SevenNet-l3i5 (machine-learned potential) run on OsTa2 [P-3m1] finished: elastic stiffness coefficient c44 = 38.30 GPa, Poisson's ratio from the Hill-averaged bulk and shear moduli = 0.414, longitudinal wave velocity of the polycrystalline aggregate = 4.181 km/s, aggregate shear-wave velocity VS = 1.605 km/s, elastic-constant Debye temperature TD = 211.2 K
PBEsol run on half-Heusler BiRhZr, +1% equibiaxial strain in (001) finished: lowest zone-center optical phonon frequency (negative if imaginary) = 154.8 cm-1
PET-OMAD-S (machine-learned potential) run on GaAgCl3Br [P1], ε_[100] = +2%, uniaxial finished: lowest zone-center optical phonon frequency (negative if imaginary) = 27.71 cm-1
PBEsol+U run on ordered Mg0.5Zn0.5S0.25Te0.75 [Pmm2], ε_[100] = +3%, uniaxial finished: energy difference ΔE with respect to the unstrained lattice = 3.630 meV/atom, σ (uniaxial, tension positive) = 1.436 GPa
HSE06+D3 run on W2ZrO8 [P-3m1] finished: lowest zone-center optical phonon frequency (negative if imaginary) = 48.83 cm-1
HSE03+SOC run on Si2C [I-4m2], at the lattice parameters of Ge2C finished: calculated Eg = 0.60 eV
LAK run on Li2CsSeCl [I4mm] finished: electron effective mass m* = 0.43 mₑ
HISS run on CrB-type ScSi, uniaxially strained by -3% along [010], zero transverse strain finished: lowest zone-center optical phonon frequency (negative if imaginary) = 209.9 cm-1
TASK run on SnMnLi2Se4 [I-4] finished: magnetization M = 0.00 Bohr magnetons per atom
HSE06 run on FeB [Cmcm], +1.2% equibiaxial strain in (001) (remark: doubtful: the cells may be in different spin or electronic states, so their differences needn't come from the stated change) finished: atomic volume = 8.8 Å³ per atom [experimental value: unstrained FeB (Pnma): volume 8.23 Å³/atom (300 K, diffraction)]
HSE06 run on Al3CuNi2 [P2/m] finished: mean density of states in a window of roughly ±0.4 eV centred on EF = 0.233 states/eV per atom
HSE12 run on ordered CsLaS0.5Se1.5 [P3m1], -0.75% equibiaxial strain in (0001) finished: calculated Eg (direct) = 3.595 eV
PET-OMat-S (machine-learned potential) run on Mg4Hg2SeTe5 [P3m1], ε_[11-20] = -0.8%, uniaxial finished: energy difference ΔE with respect to the unstrained lattice = 0.237 meV/atom, σ (uniaxial, tension positive) = -0.276 GPa
HSE06+D3(BJ) run on 4Hb-TaS2, -1% equibiaxial strain in (0001) finished: lowest zone-center optical phonon frequency (negative if imaginary) = 26.46 cm-1
PET-MAD-S 1.6 (machine-learned potential) run on CuIn5 [P-3m1] finished: shear modulus (VRH average) = 1.96 GPa, VRH Young's modulus = 5.80 GPa, elastic stiffness coefficient c11 = 45.23 GPa, elastic stiffness coefficient c12 = 40.25 GPa, elastic stiffness coefficient c13 = 45.43 GPa, elastic stiffness coefficient c33 = 59.61 GPa
PBEsol run on Fe6Ti3TaSc2 [I4mm] finished: enthalpy of formation = -0.35 eV per atom
PBEsol run on SiC2N4 [Pn-3m], at 4 gigapascals (remark: without LO-TO splitting) finished: highest-frequency Γ mode without LO–TO splitting = 2497 cm-1
r2SCAN+D3(BJ)-ATM run on MgGeAs2 [I-42d] finished: enthalpy of formation = -0.35 eV per atom
LDA run on TlRbKI3 [C2/c] (remark: doubtful) finished: electron effective mass m* = 0.36 mₑ
rVV10 run on In2AsPSe8 [P1] finished: density = 4.704 g/cm3, mean distance to the closest neighbouring atom = 2.398 Å, unit-cell parameter a = 6.561 Å, b lattice parameter = 6.578 Å, lattice parameter c = 8.200 Å, average of the 4 shortest interatomic distances from the In site = 2.674 Å
HSE06+D3(BJ) run on CoAsO4 [C2/m] (remark: without LO-TO splitting) finished: highest-frequency Γ mode without LO–TO splitting = 732 cm-1
PBEsol run on InTi2YC [P4/mmm], at the lattice parameters of ScTi2InC finished: (ρλ)_c = 15.06 10⁻¹⁶ Ω m²
BEEF-vdW run on ordered WNbGe0.5Si3.5 [P4mm] finished: mean density of states in a window of roughly ±0.4 eV centred on EF = 0.257 states/eV per atom
PET-MAD-S 1.6 (machine-learned potential) run on ordered InAs0.8Sb0.2 [R3m], ε_[11-20] = +0.75%, uniaxial finished: energy difference ΔE with respect to the unstrained lattice = 0.299 meV/atom, σ (uniaxial, tension positive) = 0.457 GPa
PBEsol run on Cs2TeI4Cl2 [I4/mmm] (remark: doubtful) finished: directionally averaged hole effective mass (harmonic mean) = 0.679 mₑ
AM05 run on Ru2W [P-1] finished: mean density of states in a window of roughly ±0.2 eV centred on EF = 0.757 states/eV per atom
revTPSS run on ZnSiO3 [Amm2] finished: atomic volume = 13.2 Å³ per atom [experimental value: ZnSiO3 (C2/c): volume 11.05 Å³/atom (diffraction)]
r2SCAN run on AgAlTe2 [I-42d] finished: calculated Eg = 1.68 eV [experimental value: band gap 2.27 eV]
HISS+SOC run on Hf3Ru2Ni [P4/mmm], on the lattice of Hf3Ru2Ir finished: calculated Eg = 0.00 eV
BEEF-vdW run on AuMoTa2 [Fm-3m] finished: mean density of states in a window of roughly ±0.2 eV centred on EF = 0.750 states/eV per atom, mean Fermi speed = 3.905 10⁵ m/s
r2SCAN+D3(BJ)-ATM run on n = 2 Ruddlesden–Popper Ti2Sr3O7, -1.6% equibiaxial strain in (001) finished: lowest zone-center optical phonon frequency (negative if imaginary) = 97.92 cm-1, average high-frequency dielectric constant = 4.922, long-wavelength refractive index n∞ averaged over polarisation directions = 2.219, Δn (ne − no) = -0.063 [experimental value: unstrained Ti2Sr3O7 (I4/mmm): electronic permittivity 4.7 (powder, infrared reflectivity fit)]
PBEsol+D3(BJ) run on YTeF [P6_3mc] finished: lowest zone-center optical phonon frequency (negative if imaginary) = 27.73 cm-1